Calculated properties

- tetragonal TaNbWMo in P4mm, tetragonal: DFT (r2SCAN) lattice constant a 3.224 Å, lattice constant c 6.450 Å, density 13.71 g/cm³, mean distance to the nearest neighbour 2.789 Å; vs measured: TaNbWMo (bcc, Im-3m): density = 13.75 g/cm³ (as-cast, near-equiatomic)
- MgSiO3 post-perovskite, +2.4% uniaxial strain along [100]: hybrid DFT (HSE06) lattice constant a 2.744 Å, lattice constant b 9.070 Å, lattice constant c 6.617 Å, density 4.049 g/cm³, mean distance to the nearest neighbour 1.847 Å, shortest distance from Si to its first shell of neighbours 1.777 Å; vs measured: unstrained MgSiO3 (enstatite (orthorhombic pyroxene), Pbca): density = 3.198 g/cm³ (single crystal, 298 K)
- Cr3Se4 in P-1, -1.5% biaxial strain in the (001) plane: DFT (PBEsol) lattice constant a 3.428 Å, lattice constant b 6.163 Å, lattice constant c 6.687 Å, density 6.414 g/cm³, mean distance to the nearest neighbour 2.456 Å, shortest distance from Cr to its first shell of neighbours 2.425 Å; vs measured: unstrained Cr3Se4 (monoclinic, NiAs-related, C2/m): density = 5.818 g/cm³ (X-ray density, X-ray diffraction)
- orthorhombic Fe3Ir2PdNi6 in Pmm2, orthorhombic, +1.2% biaxial strain in the (001) plane: DFT (PBEsol) lattice constant a 3.630 Å, lattice constant b 3.659 Å, lattice constant c 10.67 Å, density 11.84 g/cm³, mean distance to the nearest neighbour 2.510 Å, shortest distance from Ni to its first shell of neighbours 2.449 Å
- cubic Au2ZnGa3 in Pn-3m, cubic: DFT (r2SCAN) lattice constant a 6.059 Å, density 9.979 g/cm³, mean distance to the nearest neighbour 2.624 Å
- cubic Hg3ZnS4 in P-43m, cubic, P-43m order: hybrid DFT (HSE06) lattice constant a 5.800 Å, density 6.769 g/cm³, mean distance to the nearest neighbour 2.443 Å
- TiCoCu in I4mm, at 7.5 GPa: DFT (r2SCAN) lattice constant a 3.026 Å, lattice constant c 8.004 Å, density 7.718 g/cm³, mean distance to the nearest neighbour 2.494 Å, shortest distance from Cu to its first shell of neighbours 2.519 Å, longest distance from Cu to its first shell of neighbours 2.673 Å
- monoclinic CaNaAuGeS4 in C2, monoclinic, -1.5% biaxial strain in the (010) plane: hybrid DFT (HSE06) lattice constant a 9.230 Å, lattice constant b 7.155 Å, lattice constant c 6.874 Å, density 4.092 g/cm³, mean distance to the nearest neighbour 2.370 Å, shortest distance from Ca to its first shell of neighbours 2.863 Å
- cubic ZrNbMnFe in F-43m, cubic: DFT (PBEsol) lattice constant a 6.150 Å, density 8.419 g/cm³, mean distance to the nearest neighbour 2.663 Å
- monoclinic Rb2SrSn2S4 in C2/m, monoclinic, +2% biaxial strain in the (001) plane: hybrid DFT (HSE06) lattice constant a 18.21 Å, lattice constant b 4.215 Å, lattice constant c 8.358 Å, density 3.605 g/cm³, mean distance to the nearest neighbour 2.763 Å, shortest distance from S to its first shell of neighbours 2.502 Å
- orthorhombic YScInN3 in Imm2, orthorhombic, -1.5% uniaxial strain along [001]: DFT (PBEsol) lattice constant a 3.316 Å, lattice constant b 4.719 Å, lattice constant c 9.676 Å, density 6.376 g/cm³, mean distance to the nearest neighbour 2.275 Å, shortest distance from Sc to its first shell of neighbours 2.236 Å
- Ga7AlSe5S3 in P3m1, +2.25% biaxial strain in the (0001) plane: HSE06+D3 lattice constant a 3.775 Å, lattice constant c 31.98 Å, density 4.233 g/cm³, mean distance to the nearest neighbour 2.430 Å, shortest distance from Al to its first shell of neighbours 2.447 Å, longest distance from Al to its first shell of neighbours 2.502 Å
- β-CuCNS in R3m, rhombohedral: hybrid DFT (HSE06) lattice constant a 3.897 Å, lattice constant c 16.43 Å, density 2.804 g/cm³, mean distance to the nearest neighbour 1.478 Å, shortest distance from C to its first shell of neighbours 1.161 Å, longest distance from C to its first shell of neighbours 1.161 Å; vs measured: a = 3.857, c = 16.449 Å (3-layer polytype, powder X-ray diffraction); CuCNS (phase not stated): density = 2.85 g/cm³ (described as amorphous powder)
- monoclinic GaNF in C2/m, monoclinic: rVV10 lattice constant a 5.191 Å, lattice constant b 4.972 Å, lattice constant c 9.059 Å, density 3.010 g/cm³, mean distance to the nearest neighbour 1.784 Å, β of the conventional cell 104.1 °
- rhombohedral BiVF6 in R-3, rhombohedral: DFT (r2SCAN) lattice constant a 5.296 Å, density 5.197 g/cm³, mean distance to the nearest neighbour 1.985 Å
- tetragonal UMn2Ge2 in I4/mmm, tetragonal, +2.4% biaxial strain in the (001) plane: DFT (PBEsol) lattice constant a 3.950 Å, lattice constant c 10.37 Å, density 10.12 g/cm³, mean distance to the nearest neighbour 2.529 Å, shortest distance from Mn to its first shell of neighbours 2.398 Å, longest distance from Mn to its first shell of neighbours 2.398 Å; vs measured: unstrained UMn2Ge2 (ThCr2Si2 type, I4/mmm): a = 3.993, c = 10.809 Å
- monoclinic C6H3Cl3 in C2/c, monoclinic, -1.6% biaxial strain in the (001) plane: HSE06+D3 lattice constant a 9.413 Å, lattice constant b 11.12 Å, lattice constant c 7.278 Å, density 1.675 g/cm³, mean distance to the nearest neighbour 1.315 Å, shortest distance from H to its first shell of neighbours 1.081 Å
- tetragonal Mg4Bi2N in I4/mmm, tetragonal: DFT (r2SCAN) lattice constant a 4.353 Å, lattice constant c 14.96 Å, density 6.201 g/cm³, mean distance to the nearest neighbour 2.397 Å
- orthorhombic C2N2S2Se in Pnma, orthorhombic, at 1 GPa: r2SCAN+D3(BJ) lattice constant a 9.503 Å, lattice constant b 12.64 Å, lattice constant c 4.199 Å, density 2.569 g/cm³, mean distance to the nearest neighbour 1.461 Å, shortest distance from N to its first shell of neighbours 1.163 Å; vs measured: C2N2S2Se (Pnma): a = 9.89, b = 13.036, c = 4.423 Å (diffraction structure refinement, on the paper's own axes)
- Ni2AgCu6Sn3 in Imm2, at 5 GPa: DFT (r2SCAN) lattice constant a 3.855 Å, lattice constant b 3.858 Å, lattice constant c 22.10 Å, density 9.724 g/cm³, mean distance to the nearest neighbour 2.636 Å, shortest distance from Ag to its first shell of neighbours 2.725 Å
- trigonal NbSi2O6 in P-31m, trigonal, -0.75% uniaxial strain along [0001]: DFT (r2SCAN) lattice constant a 4.639 Å, lattice constant c 4.400 Å, density 4.963 g/cm³, mean distance to the nearest neighbour 1.810 Å, shortest distance from Nb to its first shell of neighbours 2.069 Å, longest distance from Nb to its first shell of neighbours 2.069 Å
- triclinic C2H8Cl2N4O2Zn in P-1, triclinic: HSE06+D3 lattice constant a 6.180 Å, lattice constant b 6.763 Å, lattice constant c 11.48 Å, density 1.973 g/cm³, mean distance to the nearest neighbour 1.243 Å; vs measured: a = 6.275, b = 6.835 Å (X-ray structure analysis, on the paper's own axes)
- Ag2HgSnSe4 in Pmn21: DFT (r2SCAN) lattice constant a 8.474 Å, lattice constant b 7.499 Å, lattice constant c 7.103 Å, density 6.261 g/cm³, mean distance to the nearest neighbour 2.589 Å, shortest distance from Ag to its first shell of neighbours 2.625 Å; vs measured: a = 8.461, b = 7.34, c = 6.99 Å (diffraction, on the paper's own axes), density = 6.523 g/cm³ (orthorhombic, calculated from X-ray cell)
- monoclinic ZnCdHg4S2Se4 in Cm, monoclinic: hybrid DFT (HSE06) lattice constant a 7.342 Å, lattice constant b 12.76 Å, lattice constant c 6.932 Å, density 6.954 g/cm³, mean distance to the nearest neighbour 2.520 Å, β of the conventional cell 90.11 °
- TaSn2S4Se2 in C2/m: rVV10 lattice constant a 13.57 Å, lattice constant b 3.667 Å, lattice constant c 8.920 Å, density 5.374 g/cm³, mean distance to the nearest neighbour 2.577 Å, β of the conventional cell 101.1 °
- TiRhCoIn in I-4m2: DFT (PBEsol) lattice constant a 4.345 Å, lattice constant c 6.143 Å, density 9.294 g/cm³, mean distance to the nearest neighbour 2.660 Å
- D019 Ti3In, +1% uniaxial strain along [1-100]: DFT (r2SCAN) lattice constant a 5.940 Å, lattice constant c 4.766 Å, density 5.936 g/cm³, mean distance to the nearest neighbour 2.916 Å, shortest distance from In to its first shell of neighbours 2.934 Å, longest distance from In to its first shell of neighbours 2.975 Å; vs measured: unstrained Ti3In (Ni3Sn type, P63/mmc): a = 5.85 Å
- InAlSe2 in I-42d, at 0.5 GPa: hybrid DFT (HSE06) lattice constant a 7.222 Å, lattice constant c 8.456 Å, density 4.514 g/cm³, mean distance to the nearest neighbour 2.599 Å, shortest distance from Al to its first shell of neighbours 2.391 Å, longest distance from Al to its first shell of neighbours 2.391 Å
- triclinic MgPb3TeS2Se in P1, triclinic, at 1.5 GPa: hybrid DFT (HSE06) lattice constant a 7.334 Å, lattice constant b 8.371 Å, lattice constant c 8.452 Å, density 7.175 g/cm³, mean distance to the nearest neighbour 2.773 Å, shortest distance from Te to its first shell of neighbours 2.861 Å
- orthorhombic N in Cmcm, orthorhombic: HSE06+D3 lattice constant a 4.660 Å, lattice constant b 6.186 Å, lattice constant c 5.905 Å, density 1.093 g/cm³, mean distance to the nearest neighbour 1.102 Å, shortest distance from N to its first shell of neighbours 1.102 Å; vs measured: N2 (solid, Pa-3): density = 1.026 g/cm³ (solid at low temperature)
- Li3VO4 in P2/c, -3% uniaxial strain along [010]: hybrid DFT (HSE06) lattice constant a 5.042 Å, lattice constant b 5.638 Å, lattice constant c 4.919 Å, density 3.425 g/cm³, mean distance to the nearest neighbour 1.854 Å, shortest distance from V to its first shell of neighbours 1.715 Å
- orthorhombic NbW3Mo in Fmm2, orthorhombic, at 8 GPa: DFT (r2SCAN) lattice constant a 3.156 Å, lattice constant b 4.467 Å, lattice constant c 22.42 Å, density 15.55 g/cm³, mean distance to the nearest neighbour 2.713 Å, shortest distance from Mo to its first shell of neighbours 2.703 Å